Computed values

crystal; space group; system; functional; remark; result; lab value
C₃Hf₄Se; Cmmm; -; rMS-RPBEl; -; volume per atom 14.2 A^3/atom; -
C₈H₂₀AuF₆N₄P; C2/m; at 2 GPa; HSE06+D3; -; "longest Au bond length in the first coordination shell 2.044 Å; volumetric strain -9.992 %"; -
BaO₃Sr₂; Immm; Imm2-type ordering; r2SCAN meta-GGA; -; ΔE relative to the Immm configuration 0.000 meV atom⁻¹; -
alpha-Bi₂O₅Se; -; -; rVV10; -; computed bandgap 2.66 eV; -
CFe₂RuZn; P4/mmm; -; DFT (PBEsol); -; "elastic stiffness coefficient c13 113.4 GPa; elastic stiffness coefficient c33 534.2 GPa; elastic stiffness coefficient c44 88.04 GPa; largest atomic spin magnetic moment 1.877 Bohr magnetons; magneto-crystalline anisotropy energy per atom (positive values indicate an easy axis) 0.239 meV atom⁻¹; uniaxial magnetocrystalline anisotropy constant K_u (positive for easy axis) 3.407 MJ/m³"; -
NiF₂ (nickelous fluoride); Pa-3; keeping the PdF₂ lattice; BEEF-vdW; -; largest atomic spin magnetic moment 1.726 Bohr magnetons; unstrained NiF2 (rutile, P42/mnm): ordered moment = 2 μB (for Ni)
FePdPt₆; I4/mmm; -; r2SCAN meta-GGA; -; total magnetic moment per atom 0.00 Bohr magnetons per atom; -
TiTe₃ (titanium tritelluride); P4/mmm; -; SCAN+rVV10; -; "density of states within about 0.2 eV of the Fermi energy 0.457 states/eV per atom; mean Fermi speed 8.363 10⁵ m/s; spin polarization ratio near the Fermi energy 43.73 %; largest atomic spin magnetic moment 1.650 Bohr magnetons"; -
MnNb₆Tl; Pm-3; -; r2SCAN meta-GGA; -; "ν_VRH 0.324; polycrystalline longitudinal elastic wave velocity v_l 5.402 km/s; S-wave velocity of the polycrystalline material 2.756 km/s; θ_D from the mean sound velocity 353.8 K"; -
cubic Laves phase CaPt₂; -; -; DFT-LDA; -; density of states within about 0.2 eV of the Fermi energy 0.712 states/eV per atom; -
Ni₃N (trinickel nitride); P6₃22; -; PBEsol+DMFT; -; "maximum long-time d-shell magnetic moment in the paramagnetic phase 0.101 Bohr magnetons; maximum equal-time d-shell moment 1.073 Bohr magnetons; quasiparticle mass enhancement 1.544"; -
Mo₅NbW₄; P4/mmm; -; r2SCAN+rVV10; -; volume per atom 15.8 A^3/atom; -
C₂HgN₂; I-42d; -; r2SCAN+D3(BJ); -; volume per atom 19.9 A^3/atom; volume = 20.64 Å³/atom (diffraction)
2H-CuO₂Y; -; (0001)-plane biaxial strain: -4.5%, cell clamped out of plane; mBJ; -; electron band mass 0.85 m_e; -
InSc4N5; R-3m; -; r2SCAN meta-GGA; -; electron band mass 0.41 m_e; -
CaLiP; P6₃/mmc; -; HSE06 hybrid DFT; doubtful: it includes the strain energy of another functional's geometry; E_form -1.10 eV per atom; -
Cu₃Na₂O₄; Immm; -; r2SCAN meta-GGA; -; E_form -1.01 eV per atom; -
Cd4Hg3Se3Te4; R3m; -; Stillinger-Weber (force field); -; lowest zone-centre optic mode frequency (negative when imaginary) 20.31 cm^-1; -
Al4Bi3Sb; I4mm; -; HSE06 hybrid DFT; doubtful: it relaxed to a cell whose proportions differ from the given one's by over 8%; lowest zone-centre optic mode frequency (negative when imaginary) -32.73 cm^-1; -
hcp cobalt metal; -; parallel spins; SOGGA; -; "density of states within about 0.4 eV of the Fermi energy 1.028 states/eV per atom; spin polarization ratio near the Fermi energy -39.20 %; largest atomic spin magnetic moment 1.536 Bohr magnetons"; Co (P63/mmc): ordered moment = 1.71 μB (powder, for Co)
CaPb₂SSnTe₃; Pm; -; SCAN; -; electron band mass 0.28 m_e; -
ZrTaSi; I4/mmm; -; r2SCAN meta-GGA; -; density of states within about 0.2 eV of the Fermi energy 0.457 states/eV per atom; -
HfPdBi; P-62m; -; TM; -; E_form -0.24 eV per atom; -
Hf2TaZrS8; P3m1; -; r2SCAN-L; doubtful: it includes the strain energy of another functional's geometry; E_form -1.60 eV per atom; -